Simulation summary

| formula | symmetry | system | method | remark | result | experiment |
|---|---|---|---|---|---|---|
| diniobium pentoxide (Nb₂O₅) | P-1, No. 2 | under 8 GPa | r2SCAN+D3(BJ) | - | electron effective mass 1.41 mₑ | Nb2O5 (phase not stated) at ambient pressure: electron mass = 3 m_e (density-of-states) |
| ZrCrSi₄C₆ | Pmm2, No. 25 | under uniaxial strain of -3% in the [001] direction | SCAN | - | net magnetization 0.16 μB per atom | - |
| Pd₃In | Pm-3m, No. 221 | (110) biaxial strain, ε∥ = +3.6%, ε⊥ = 0 | DFT-LDA | - | N(E) within ~0.2 eV of EF 0.815 states/eV per atom; mean Fermi speed 3.470 10⁵ m/s; E_strain 45.15 meV atom⁻¹; ⟨σ∥⟩ (tension positive) 11.97 GPa | - |
| Pb4Zn2Se3Te3 | C2/m | at 4.5 GPa | SevenNet-0 (machine-learned potential) | - | atomic volume 26.6 A^3/atom | - |
| Ca₂CrTaO₆ | C2/m, No. 12 | - | OFR2 | doubtful: it includes the strain energy of another functional's geometry | enthalpy of formation -2.93 eV per atom | - |
| TaNb5C6 | R32 | - | WC | - | N(E) within ~0.4 eV of EF 0.432 states/eV per atom | - |
| C₈H₆S₂ | P2₁/c, No. 14 | under uniaxial strain of +1.5% in the [001] direction | HSE06+D3 | - | a 8.429 Å; cell parameter along the b axis 5.810 Å; unit cell dimension c 8.301 Å; density 1.441 g/cm3; mean distance to the closest neighbouring atom 1.195 Å; shortest H–neighbor distance in the first coordination shell 1.079 Å | C8H6S2 (P21/c): a = 7.734, b = 5.729, c = 8.933 Å (single crystal, 133 K, single-crystal X-ray diffraction, on the paper's own axes) |
| Pt7Al | Fm-3m | +3% uniaxial strain along [111] | DFT-LDA | - | computed electronic band gap 0.00 eV | - |
| TaCo₆Ti₅ | Cmmm, No. 65 | - | r2SCAN+rVV10 | - | atomic volume 13.4 A^3/atom | - |
| Hf₂FePtSb₂ | I-42d, No. 122 | +1.2% isotropic strain within the (001) plane | r2SCAN meta-GGA | - | E_strain 4.967 meV atom⁻¹; ⟨σ∥⟩ (tension positive) 3.283 GPa | - |
| scandium monotelluride (ScTe) | P6₃/mmc, No. 194 | -0.75% isotropic strain within the (10-10) plane | DFT (PBEsol) | - | computed electronic band gap 0.00 eV | - |
| Sr₄Ni₃PdIn₄ | Pm, No. 6 | - | optPBE-vdW | doubtful: it includes the strain energy of another functional's geometry | enthalpy of formation -0.39 eV per atom | - |